First-principles data

At the HSEsol level, ScYN₂ (#12) (C2/m atomic arrangement) (remark: doubtful: the step to a band edge, which was taken from another method's bands, may not hold here) shows a calculated Eg of 0.86 eV.

According to PBE+U, Li2MnO2 (P-3m1) (+1.5% uniaxial strain along [0001], other dimensions held) has a calculated Eg of 2.61 eV.

At the GW (G0W0 from PBEsol) level, AlGaBN₃ (#156) (P = 12 GPa) shows a calculated Eg of 4.17 eV.

Measurements on unstrained Cu6Ca2P5 (I4/mmm) find a band gap of 0 eV (a metal, no gap). At the GGA-PBE level, Cu₆Ca₂P₅ (#139) ((001) plane strained biaxially by -2%) shows a calculated Eg of 0.00 eV.

At the SCAN level, Ga₂PbH₂ (#164) shows a calculated Eg of 0.00 eV.

Experimentally, MoSSe (Janus 1H monolayer, P3m1) has an optical gap of 1.75 eV (monolayer, 77 K, photoluminescence). At the B3LYP level, MoSSe (P3m1) shows a calculated Eg of 0.00 eV.

At the GGA-PBE level, Bi₂Au₄Ba (#166) ((0001) plane strained biaxially by +2%) shows a calculated Eg of 0.00 eV.

At the HSE06@PBE level, GeSi₂N₄ (#11) ((010) plane strained biaxially by -0.5%) shows a calculated Eg of 5.28 eV.

At the LDA level, GeBiSb₃Te₇ (#156) shows a calculated Eg of 0.16 eV.

According to HSE06@PBE, a two-dimensional structure of zinc(II) oxide (ZnO) (biaxial strain ε∥ = +0.75%) has a calculated Eg of 2.45 eV.

At the LDA level, WCrO4 (Immm) (+1.5% shear strain between [001] and [010]) shows a calculated Eg of 0.00 eV.

At the RPBE level, TiSc₂SrO₆ (#146) shows a calculated Eg of 3.35 eV.

According to HSE, Sc₂GeSiO₇ (#8) has a calculated Eg of 6.54 eV.

According to GGA-PBEsol, dibarium stannate (Ba₂SnO₄) (#139) has a calculated Eg of 2.35 eV.

According to GGA-PBEsol, Al₄PtCo₂Ru (#65) has a calculated Eg of 0.00 eV.

According to GGA-PBE, a two-dimensional structure of ReTiSe₄ has a calculated Eg of 0.00 eV.